First-principles data

DFT (PBE) predicts that NiPtSe$_{2}$ (P-3m1, #164) has a formation energy per atom of -0.14 eV/atom.
DFT-LDA predicts that zinc-blende cadmium selenide (F-43m, #216) (+0.5% uniaxial strain along [110]) has a volume of 27.3 Å³/atom. When unstrained CdSe (P63mc) is measured, the volume is 28.05 Å³/atom (diffraction).
PBE+D3(BJ) gives HfSn3S7Se (P3m1) a formation energy per atom of -0.77 eV/atom.
DFT (PBE) predicts that Co3Sn2S2 (R-3m) (+3% biaxial strain in the (10-10) plane) has a unit cell dimension c of 13.56 Å, a crystallographic density D$_{x}$ of 6.941 g/cm³, an average distance from each atom to its closest neighbor of 2.322 Å, a minimum first-shell distance around Sn of 2.670 Å, a largest Sn–ligand distance in the first coordination shell of 3.005 Å and a strain along the (10-10) plane normal of -2.238 %. As measured, unstrained Co3Sn2S2 (rhombohedral shandite, R-3m) has a = 5.376, c = 13.155 Å (hexagonal setting, powder XRD). As measured, unstrained Co3Sn2S2 (rhombohedral, R-3m) has a density of 7.25 g/cm³ (298 K, calculated from X-ray cell).
DFT-LDA predicts that trigonal GST (-1.6% biaxial strain in the (0001) plane) has a volume of 28.4 Å³/atom.
MACE-MPA-0 (machine-learned potential) predicts that Al3O4 (Imma) (remark: doubtful: it relaxed to a cell whose proportions differ from the given one's by over 8%) has a volume of 9.6 Å³/atom.
PET-OMat-S (machine-learned potential) predicts that Au4PbSiP2Bi2 (Amm2) has a formation energy per atom of 0.22 eV/atom.
DFT (PBE) predicts that cubic perovskite lead titanate (remark: without LO-TO splitting) has an ω$_{max}$(Γ) of 462 cm^-1. Experimentally, PbTiO3 (tetragonal perovskite, P4mm) has a highest zone-centre phonon of 626.8 cm⁻¹ (ceramic, 300 K, unpolarised Raman).
r2SCAN+D3(BJ)-ATM gives calcium chloride (R-3m, #166) (on the lattice of CdCl2) a reciprocal of the direction-averaged inverse hole effective mass of 1.140 m0.
DFT-LDA gives AuLiS (Fddd, #70) (+3% biaxial strain in the (100) plane) a volume of 18.0 Å³/atom. In the lab, unstrained AuLiS (Fddd) shows a volume of 18.69 Å³/atom (153 K, diffraction).
PBE+D3 gives BrHgPSr (Pmm2, #25) (+2% uniaxial strain along [001]) a calculated energy band gap of 1.00 eV.
DFT (PBEsol) predicts that Ga$_{6}$InN$_{7}$ (R-3m, #166) has a crystallographic density D$_{x}$ of 7.595 g/cm³, an average distance from each atom to its closest neighbor of 2.132 Å, a lattice parameter along the a axis of 3.029 Å, a unit cell dimension c of 52.10 Å and an avg. NN distance at the Ga site (6 neighbors) of 2.125 Å.
DFT (PBEsol) predicts that hafnium titanate (I4$_{1}$/amd, #141) has a frequency of the lowest Γ-point optical mode (negative values denote imaginary frequencies) of 106.4 cm^-1 and a mean clamped-ion dielectric constant of 5.019.
HSE06@PBE gives BeCd4Se2Te3 (Cm) a calculated energy band gap of 1.32 eV.
SevenNet-0 (machine-learned potential) predicts that Co$_{3}$RuSi$_{4}$ (R3, #146) (+1% uniaxial strain along [1-100]) has a volume of 11.5 Å³/atom.
HSE06@PBE predicts that Ge$_{5}$Si$_{3}$ (P3m1, #156) (+1% biaxial strain in the (0001) plane) has a calculated E$_{g}$ (direct) of 0.772 eV.
DFT (PBEsol) predicts that hexagonal close-packed nickel (+1.6% uniaxial strain along [1-100]) has a lattice parameter along the a axis of 2.473 Å, a unit cell dimension c of 3.997 Å, a crystallographic density D$_{x}$ of 9.305 g/cm³, an average distance from each atom to its closest neighbor of 2.434 Å, a minimum first-shell distance around Ni of 2.434 Å and a largest Ni–ligand distance in the first coordination shell of 2.473 Å. As measured, unstrained Ni (Fm-3m) has a density of 8.9 g/cm³ (fibre). As measured, unstrained Ni (α, hcp, P63/mmc) has a = 2.5, c = 4.09 Å.
HSE06@PBE predicts that tin selenide (Cmcm, #63) (-1.5% uniaxial strain along [100]) has a calculated E$_{g}$ (direct) of 0.781 eV. In experiments on unstrained SnSe (orthorhombic (GeS-type, Pnma)), the smallest direct gap is 1.07 eV (single crystal, 20 K, photoreflectance).
DFT (PBE) gives Pr2Mn9B2C4 (P6/mmm) a volume of 11.8 Å³/atom.
PET-OMAD-S (machine-learned potential) predicts that Ga$_{9}$La$_{2}$Sc (P-3m1, #164) has a G$_{H}$ of 42.54 GPa, an aggregate Young's modulus Y (VRH) of 105.7 GPa, a C11 of 126.9 GPa, a C12 of 50.36 GPa, a C13 of 35.01 GPa and a C33 of 122.6 GPa.
MACE-MPA-0 (machine-learned potential) gives Ti2CuAl (Cmmm) (at 4 GPa) a volume of 14.8 Å³/atom.
PBE+D3 predicts that CdZn5Se6 (P3m1) has a volume of 23.5 Å³/atom.
rev-vdW-DF2 predicts that AsBInN (P3m1, #156) has a formation energy per atom of 0.39 eV/atom.
rVV10 predicts that Se$_{2}$Te$_{2}$WZr (P3m1, #156) has a formation energy per atom of -0.51 eV/atom.
DFT (PBE) predicts that ZnPdO2 (Pmna) (+2% biaxial strain in the (010) plane, other dimensions held) has a reciprocal of the direction-averaged inverse hole effective mass of 1.278 m0, an energy relative to the unstrained structure of 10.13 meV per atom and an average of the two in-plane principal stresses (tension taken as positive) of 6.440 GPa.
r2SCAN meta-GGA predicts that AgAuCuSn (F-43m, #216) (remark: doubtful) has a DOS within ~0.2 eV of E$_{F}$ of 0.223 states/eV per atom.
PBE+D3(BJ) gives In$_{2}$SSe (P-3m1, #164) a volume of 27.9 Å³/atom.
DFT (PBEsol) gives C$_{2}$Co$_{3}$Ni (Pm, #6) (-2.4% biaxial strain in the (001) plane) a volume of 8.7 Å³/atom.
DFT (PBE) gives ZrTi3O8 (C222) an average electron effective mass of 0.68 m0.
DFT (PBE) gives Fe$_{4}$TiY (F-43m, #216) (remark: doubtful) a magnetic moment of 0.95 μB/atom.
CHGNet 0.3.0 (machine-learned potential) predicts that NbO$_{6}$Sr$_{2}$Ti (P4/mmm, #123) (+0.8% biaxial strain in the (100) plane) has a volume of 13.2 Å³/atom.
DFT (PBE) gives Ge$_{2}$N$_{4}$Si (P2$_{1}$/m, #11) (-1.5% biaxial strain in the (001) plane) an average of the two in-plane principal stresses (tension taken as positive) of -5.813 GPa.